Computed values

Ti4Si3GeTe4 (space group I-42m) | OFR2 (remark: doubtful: it relaxed to a cell whose proportions differ from the given one's by over 8%) | calculated band gap: 0.00 eV
CuGa3Sb2Se2 (space group P-4m2) | HSE06 | elastic Debye temperature: 270.3 K
Hf3Ru2Fe (space group P4/mmm) | r²SCAN+rVV10 | volume: 16.3 Å³ per atom
Al3PAsSb (space group Cm), [010]–[001] shear strain: +2.25% | PBEsol (remark: without LO-TO splitting) | top optical phonon: 415 cm⁻¹
HfIrSn (space group F-43m) | PET-OMat-S (machine-learned potential) | longitudinal speed of sound in a polycrystal: 3.590 km/s | transverse speed of sound in a polycrystal: 1.234 km/s | elastic Debye temperature: 150.2 K
CdMgS2 (space group R3m) | MACE-MPA-0 (machine-learned potential) | volume: 24.7 Å³ per atom
Li2NaTaS4 (space group P-42m), under biaxial strain of +1.5% in the (001) plane | TASK | calculated smallest direct gap: 4.225 eV
MgHfN2 (space group I41/amd) | SG4 | lowest optical phonon at the zone centre (negative if imaginary): 136.4 cm⁻¹
TaNb3 (space group Cmcm) | vdW-DF-cx | density of states within about 0.2 eV of the Fermi level: 1.437 states/eV per atom
FeNi5 (space group P-6m2) | WC | density of states within about 0.2 eV of the Fermi level: 1.461 states/eV per atom | spin polarisation near the Fermi level: -73.28 % | largest spin moment on one atom: 2.416 μB
KLa2NbO6 (space group C2/m), +3% biaxial strain in the (010) plane | HSE06 | calculated smallest direct gap: 5.215 eV | energy relative to the unstrained cell: 15.38 meV/atom | mean in-plane stress, positive in tension: 4.750 GPa
Al3NPAs (space group P3m1), +2% uniaxial strain along [1-100] | r²SCAN | lowest optical phonon at the zone centre (negative if imaginary): 52.83 cm⁻¹
CuFeSb (space group P4/nmm) | HSE06 | net moment: 0.91 μB per atom [lab value: saturation moment per atom 0.5667 μB (polycrystal, 2 K, SQUID magnetometry)]
FePt2Ni (space group P4/mmm), under biaxial strain of +1% in the (001) plane | HSE06 (remark: without LO-TO splitting) | top optical phonon: 242 cm⁻¹
Hf2Cr3Mn (space group R-3m), +1.2% axial strain in the [11-20] direction | r²SCAN | volume: 14.5 Å³ per atom
Ge5Si2C (space group P3m1) | LDA | energy of formation: 0.30 eV per atom
TiMoSe3Te (space group P3m1) | rev-vdW-DF2 | lowest optical phonon at the zone centre (negative if imaginary): 23.39 cm⁻¹
Rb3AuI2 (space group Immm) | HSE06 | energy of formation: -1.20 eV per atom
Mg2GeSe4 (space group Fd-3m), at 1.5 GPa | TM | volume: 22.2 Å³ per atom
SnGe12Si3 (space group P3m1), (0001) in-plane biaxial strain of +3%, no out-of-plane cell relaxation | r²SCAN | calculated band gap: 0.00 eV
W2GeSi (space group Fm-3m) | LDA | energy of formation: 0.21 eV per atom
RuPt2 (space group P-3m1) | BEEF-vdW | volume: 15.2 Å³ per atom
CsLiMgS2 (space group C2/m) | HSE06 | mean distance from the S site to its first shell of neighbours: 2.466 Å
LaAu5 (space group P6/mmm) | r²SCAN | volume: 21.1 Å³ per atom
ZnAu2Sn (space group Pm) | HSE06 | density of states within about 0.2 eV of the Fermi level: 0.280 states/eV per atom | mean Fermi velocity: 9.526 10⁵ m/s
AgZr (space group P-3m1) | PBEsol | resistivity from phonons at 300 K (in the basal plane): 46.92 μΩ cm | resistivity from phonons at 300 K (along c): 58.99 μΩ cm | electron-phonon coupling constant λ: 1.038 | electrons' mean free path at 300 K: 3.365 nm
PtNi4Al5 (space group P4/mmm) | LDA | volume: 12.0 Å³ per atom
BaScSiF (space group P4/nmm) | r²SCAN+D3(BJ)-ATM+SOC | energy of formation: -1.95 eV per atom
C4O6 (space group P21/c) | SOGGA | calculated band gap: 3.64 eV
layered hexagonal MgMoN2, under biaxial strain of +0.8% in the (11-20) plane | SCAN | energy relative to the unstrained cell: 2.242 meV/atom | mean in-plane stress, positive in tension: 4.717 GPa
Na2Pd3O4 (space group Immm), +2% axial strain in the [001] direction | PBEsol | volume: 12.3 Å³ per atom
rock-salt NbC (space group Fm-3m) | vdW-DF3-opt1 | calculated band gap: 0.00 eV [lab value: band gap 0 eV (a metal, no gap)]